Computed values

C54 TiSi2 in Fddd, under -3% of biaxial strain in the (010) plane
functional: GGA-PBE
unit cell dimension a: 4.663 Å
cell length b: 8.302 Å
c: 8.312 Å
experimental value: TiSi2 (Fddd): a = 4.8, b = 8.27, c = 8.55 Å (quoted from Rosenkranz and Frommeyer, on the paper's own axes)

Mg$_{3}$Cd$_{3}$SeTe$_{5}$ in P3m1, no. 156, Ga$_\text{Mg}$ defect (site 2 of 3), sublattice concentration 1/9
functional: r²SCAN
remark: doubtful
theoretical maximum bandgap in the neighbourhood of the Fermi energy: 0.948 eV

PtAuZn$_{2}$Ge$_{2}$ in R3m, no. 160, Si$_\text{Ge}$ defect (next to 1 Au, 3 Pt and 6 Zn), sublattice concentration 1/8
functional: GGA-PBE
remark: doubtful: it includes the strain energy of another functional's geometry
substitutional energy: 0.0 eV

Si$_{2}$CGe in R3m, no. 160, neutral V$_\text{Ge}$ defect, 28-atom supercell
functional: GGA-PBEsol
mean outward relaxation of the nearest neighbours around the defect: -0.362 Å
maximum atomic displacement in the host lattice: 0.518 Å

wolframite InTaO$_{4}$, neutral Ta$_\text{In}$ defect, 24-atom supercell
functional: GGA-PBEsol
theoretical maximum bandgap in the neighbourhood of the Fermi energy: 3.313 eV
theoretical energy of the lowest unoccupied state relative to the highest occupied state: 0.000 eV

Ti2N2O in Cmc21, (010) surface, 9.1 Å film
functional: GGA-PBE
mean distance to the closest neighbouring atom: 1.825 Å
film thickness measured between the outermost atomic centers: 8.809 Å
min. internuclear distance: 1.762 Å

NiCu$_{2}$ in Fm$\bar{3}$m, no. 225, Ga$_\text{Cu}$ defect, sublattice concentration 1/16
functional: GGA-PBE
remark: doubtful
M$_{tot}$ per cell: 0.363 Bohr magnetons
largest atomic spin magnetic moment: 0.036 Bohr magnetons

HfSSe, neutral V$_\text{Se}$ defect in a sheet, 36-atom supercell
functional: GGA-PBE
thickness t measured between outermost atomic centres: 3.488 Å
mean outward relaxation of the nearest neighbours around the defect: 0.407 Å
maximum atomic displacement in the host lattice: 0.408 Å

Ti2NbAlC2 in P3m1, Mo substituting for Nb (6-fold site), 1 in 8
functional: GGA-PBE
unit cell dimension a: 3.104 Å
c: 18.68 Å
mean dopant–neighbour distance over the 6 closest atoms: 2.229 Å
relative variation of the volume per atom: -0.445 %

1T-HfS$_{2}$ in P$\bar{3}$m1, no. 164, sheet, layer count 2
functional: PBE0@PBE
E$_{vac}$ − E$_{CBM}$: 4.5 eV

SrFe$_{2}$As$_{2}$, (101) film, ≈8 Å thick, As → Bi substitution at the outermost As sites
functional: GGA-PBE
magnetic moment per atom: 0.8 μB/atom

LuTaO$_{4}$ in P2/c, no. 13
functional: GGA-PBEsol
theoretical band gap: 4.2 eV

ordered In$_{0.5}$Al$_{0.5}$GaO$_{3}$ in R3, no. 146
functional: PBE+D3
remark: doubtful: it includes the strain energy of another functional's geometry
enthalpy of mixing ΔH$_{mix}$ from the R3 end members InGa$_{3}$O$_{6}$ and InAl$_{3}$O$_{6}$: 2.946 meV/atom

In$_{2}$CS in R3m, no. 160, (11$\bar{2}$0) face, thickness t = 7.6 Å
functional: DFT-LDA
remark: doubtful: it includes the strain energy of another functional's geometry
surface energy σ: 1.0 J/m²

LaMnSi in P4/nmm, no. 129, (100) face, thickness t = 10.0 Å
functional: AM05
mean density of states in a window of roughly ±0.2 eV centred on E$_{F}$: 0.814 states/eV per atom
DOS spin polarization near E$_{F}$: -18.32 %
largest atomic spin magnetic moment: 2.001 Bohr magnetons

Sr2PdO3 in Immm, (100) surface, 3.6 Å film
functional: HSE06@PBE
theoretical smallest direct gap: 1.860 eV

ordered In$_{0.5}$Ga$_{0.5}$Sb in Pmn2$_{1}$, no. 31
functional: GGA-PBE
E$_{f}$: -0.1 eV/atom

ordered InP$_{0.6}$Sb$_{0.4}$ in Cm, no. 8
functional: r²SCAN
mean separation ⟨d⟩ between indium and its 4 closest neighbors: 2.672 Å

SrCaMoWO8 in I-4
functional: SevenNet-l3i5 (machine-learned potential)
θ$_{D}$^el: 316.4 K

ordered Ge$_{0.2}$Si$_{0.8}$C in I$\bar{4}$m2, no. 119, neutral Si$_\text{Ge}$ defect, 50-atom supercell
functional: GGA-PBEsol
theoretical maximum bandgap in the neighbourhood of the Fermi energy: 1.468 eV
theoretical energy of the lowest unoccupied state relative to the highest occupied state: 1.468 eV

ordered Sn$_{0.5}$Si$_{0.5}$O$_{2}$ in P2, no. 3
functional: MACE-MPA-0 (machine-learned potential)
arithmetic mean of the Voigt and Reuss shear moduli: 19.02 GPa
aggregate Young's modulus Y (VRH): 45.35 GPa
Voigt-Reuss-Hill Poisson ratio ν$_{VRH}$: 0.192
isotropic aggregate V$_{P}$: 3.684 km/s
polycrystalline transverse sound velocity: 2.274 km/s
θ$_{D}$^el: 297.2 K

rocksalt TiN in Fm$\bar{3}$m, no. 225, (110) face, thickness t = 9.0 Å
functional: GGA-PBE
mean density of states in a window of roughly ±0.2 eV centred on E$_{F}$: 0.403 states/eV per atom

Mn$_{2}$FeGe in Ama2, no. 40
functional: DFT-LDA
magnetic moment per atom: 1.4 μB/atom

Zr$_{6}$AlSn in Pm$\bar{3}$, no. 200, neutral Zr$_\text{Sn}$ defect, 32-atom supercell
functional: GGA-PBEsol
mean density of states in a window of roughly ±0.4 eV centred on E$_{F}$: 1.136 states/eV per atom

ordered MgS$_{0.5}$Se$_{0.5}$ in R3m, no. 160, neutral H$_\text{i}$ defect, 32-atom supercell, elemental reference states
functional: r²SCAN
defect formation energy: 2.1 eV

Li$_{4}$PCl in R$\bar{3}$m, no. 166, (11$\bar{2}$0) face, thickness t = 10.5 Å
functional: GGA-PBEsol
E$_{vac}$ − E$_{CBM}$: 2.8 eV

In2Al3P4As in Imm2
functional: GGA-PBE
remark: doubtful
electron band mass: 0.41 m0

sulphotsumoite (Bi$_{3}$Te$_{2}$S), neutral S$_\text{i}$ defect, 36-atom supercell
functional: PBE+D3(BJ)
maximum atomic displacement in the host lattice: 0.657 Å

GaAl$_{2}$B$_{3}$N$_{6}$ in P3m1, no. 156, Si$_\text{B}$ defect (site 2 of 3), sublattice concentration 1/12
functional: r²SCAN
theoretical maximum bandgap in the neighbourhood of the Fermi energy: 1.611 eV
theoretical energy of the lowest unoccupied state relative to the highest occupied state: 0.555 eV

Ti$_{2}$GeO$_{6}$ in C2, no. 5
functional: MACE-MPA-0 (machine-learned potential)
arithmetic mean of the Voigt and Reuss shear moduli: 17.02 GPa
aggregate Young's modulus Y (VRH): 39.47 GPa
highest zone-center phonon frequency of the computed cell: 882.3 cm-1
enthalpy of mixing ΔH$_{mix}$ from the P3121 end members GeO$_{2}$ and TiO$_{2}$: -7.791 meV/atom
Voigt-Reuss-Hill Poisson ratio ν$_{VRH}$: 0.160
isotropic aggregate V$_{P}$: 3.958 km/s

ordered Ga$_{0.25}$Al$_{0.75}$N in Cm, no. 8, (010) face, thickness t = 4.7 Å
functional: HSE06@PBE
E$_{vac}$ − E$_{CBM}$: 3.2 eV

Ag5Pb2O6 in P-31m, neutral Pb-on-Ag antisite (6-fold site), 26-atom cell
functional: GGA-PBE
mean density of states in a window of roughly ±0.4 eV centred on E$_{F}$: 0.184 states/eV per atom